How well do first-principles methods describe Y10RuAl3 (P63/mmc)?

Volume
- calculated, r²SCAN: 27.48 Å³/atom
- expt.: 27.28 Å³/atom (293 K, diffraction)